{"formula": "cubic SrTiO3", "xc": "GW (G0W0 from PBE)", "calculated minimum vertical band gap [eV]": 3.717, "experiment": "smallest direct gap = 3.75 eV (perovskite, ellipsometry)"}
{"formula": "ordered Si0.5Ge0.5", "sg": "Pm", "case": "-0.8% uniaxial strain along [010]", "xc": "PW91", "calculated minimum vertical band gap [eV]": 0.326}